{"formula": "CsFe2Se3", "sg": "No. 63", "xc": "PBE", "remark": "not the ground state", "a-axis length [Å]": 10.01, "c [Å]": 5.463, "crystal density [g/cm^3]": 4.629, "experimental value": "a = 9.834, b = 11.828, c = 5.673 Å (single crystal, single-crystal diffraction, on the paper's own axes)"}
{"formula": "YPtBi (yttrium platinum bismuthide)", "sg": "No. 216", "case": "-2% uniaxial strain along [111]", "xc": "PET-MAD-S 1.6+D3(BJ) (machine-learned potential)", "remark": "without LO-TO splitting", "ω_max(Γ) [cm-1]": 167}
{"formula": "B2 ScAg", "xc": "PBEsol", "DOS within ~0.2 eV of EF [states/eV per atom]": 0.841, "Fermi velocity averaged over the Fermi surface [10⁵ m/s]": 4.430, "melting point [K]": 1517, "experimental value": "melting point = 1503 K (B2)"}
{"formula": "BiAsPI", "sg": "No. 156", "case": "at 0.5 GPa", "xc": "PBEsol", "a-axis length [Å]": 3.822, "c [Å]": 24.53, "crystal density [g/cm^3]": 7.091, "mean nearest-neighbour distance [Å]": 2.812, "shortest I–neighbor distance in the first coordination shell [Å]": 3.148, "maximum first-shell bond length around iodine [Å]": 3.822}
{"formula": "GeSi2O6", "sg": "No. 21", "case": "+2.4% biaxial strain in the (001) plane", "xc": "PBE", "mean atomic volume [Å3/atom]": 15.1}
{"formula": "Bi2Al4O9", "sg": "No. 55", "case": "-0.75% biaxial strain in the (001) plane", "xc": "PBEsol", "directional harmonic mean hole mass ⟨1/mh*⟩⁻¹ [mₑ]": 1.892, "strain energy per atom [meV atom⁻¹]": 1.184, "average of the two in-plane principal stresses (tension taken as positive) [GPa]": -1.805}
{"formula": "ordered W0.2Mo0.8", "sg": "No. 87", "xc": "EAM (force field)", "mean atomic volume [Å3/atom]": 15.7}
{"formula": "AuGaSTe", "sg": "Pm", "xc": "PBE", "mean atomic volume [Å3/atom]": 28.3}
{"formula": "Cd3SSe2", "sg": "No. 44", "xc": "LDA", "electron band mass [mₑ]": 0.05}
{"formula": "GeSe", "case": "sheet, +3.2% biaxial strain in its plane", "xc": "PBEsol", "electron affinity (EA) [eV]": 3.66}
{"formula": "γ-Si3N4", "sg": "Fd-3m", "xc": "PBEsol", "formation energy [eV/atom]": -1.18, "experimental value": "formation enthalpy = -776 kJ/mol (powder, oxide melt drop solution calorimetry)"}
{"formula": "Ba2ZrSnO6", "sg": "No. 225", "xc": "PBEsol", "formation energy [eV/atom]": -2.85}
{"formula": "Na2RbS3", "sg": "Amm2", "xc": "PBE", "crystal density [g/cm^3]": 2.276, "mean nearest-neighbour distance [Å]": 2.581, "a-axis length [Å]": 5.778, "b [Å]": 13.95, "c [Å]": 8.242, "average distance from the Rb site to its 6 nearest neighbors [Å]": 3.249}
{"formula": "CdHgZn3S5", "sg": "No. 160", "case": "-0.75% biaxial strain in the (11-20) plane", "xc": "SevenNet-0 (machine-learned potential)", "mean atomic volume [Å3/atom]": 22.5}
{"formula": "Ca3Au8", "sg": "No. 229", "case": "at 6 GPa", "xc": "PBEsol", "mean atomic volume [Å3/atom]": 20.4}
{"formula": "NaCrSe2", "sg": "No. 166", "case": "-0.75% uniaxial strain along [1-100]", "xc": "MACE-MPA-0 (machine-learned potential)", "strain energy per atom [meV atom⁻¹]": 0.312, "uniaxial stress (+ tensile, − compressive) [GPa]": -0.624}